Computed values

At the BEEF-vdW level, Ru3Rh2Al5 in P2/m, monoclinic shows a cell volume per atom of 13.6 A^3/atom.
According to r²SCAN+rVV10, Hf2NbV5S12 in P1, triclinic has a calculated E_gap of 0.67 eV.
At the GGA-PBEsol level, ScTiP2 in R-3m, rhombohedral shows a wavenumber of the lowest-lying optical phonon at the Brillouin zone centre (negative if imaginary) of 205.9 cm-1.
At the HSE06+D3(BJ) level, 1T-titanium ditelluride shows a calculated E_gap of 0.00 eV. Measurements on it find a band gap of 0 eV (metallic, no gap).
According to SevenNet-l3i5 (machine-learned potential), TiPt2Ga in P6_3/mmc, hexagonal has an elastic stiffness constant C44 of 17.53 GPa, a Poisson's ratio (Hill) of 0.422, a longitudinal sound velocity v_l (polycrystalline) of 4.107 km/s, a transverse elastic wave velocity in the polycrystal of 1.508 km/s and a Debye temperature (elastic) of 200.8 K.
At the HSE06 hybrid DFT level, In4Ga2P3As3 in P3m1 (at 1 GPa) shows a lattice parameter a of 4.122 Å, a c of 20.28 Å, a theoretical density of 5.098 g/cm^3, a ⟨d_NN⟩ of 2.479 Å, a shortest bond length from In to its first coordination sphere of 2.531 Å and a longest center-to-vertex distance in the In coordination polyhedron of 2.626 Å.
According to r2SCAN meta-GGA, LiBaScAs2 in I-4m2, tetragonal has a ΔE_f of -1.33 eV atom⁻¹.
According to PET-OMat-S (machine-learned potential), ordered CdSe0.5Te0.5 in I-42d, tetragonal has a cell volume per atom of 33.0 A^3/atom.
According to PET-OMat-S (machine-learned potential), nickel disulfide in Pnnm, orthorhombic has a ΔE_f of -0.26 eV atom⁻¹. Experimentally, NiS2 (Pa-3) has a formation enthalpy of -124.9 kJ/mol (298 K).
According to GGA-PBEsol, ScZrAuZn in P4mm, tetragonal has a cell volume per atom of 18.4 A^3/atom.
At the MACE-MPA-0 (machine-learned potential) level, Zr2Ta3Ir in R-3m, rhombohedral shows a wavenumber of the lowest-lying optical phonon at the Brillouin zone centre (negative if imaginary) of 53.75 cm-1.
According to PET-OMat-S (machine-learned potential), ScNiF6 in R-3 has a wavenumber of the lowest-lying optical phonon at the Brillouin zone centre (negative if imaginary) of 100.0 cm-1.
According to HSE12s, RbTlCuAuI4 in C2 (-1% uniaxial strain along [100]) has a cell volume per atom of 42.1 A^3/atom.
At the GGA-PBEsol level, AlB2N3 in P3m1, trigonal (at 2.5 GPa) shows a cell volume per atom of 7.3 A^3/atom.
According to r2SCAN meta-GGA, Cu2SiS2Te in Imm2, orthorhombic (at 8 GPa) (remark: without LO-TO splitting) has a highest-frequency Γ mode without LO–TO splitting of 568 cm-1.
At the PET-OMAD-S (machine-learned potential) level, InGa2SbAs2 in Imm2, orthorhombic shows a wavenumber of the lowest-lying optical phonon at the Brillouin zone centre (negative if imaginary) of 45.64 cm-1, a direction-averaged lattice contribution to the thermal conductivity at room temperature of 10.33 W/m-K and a mean κ_lat of the monoisotopic crystal at room temperature of 10.41 W/m-K.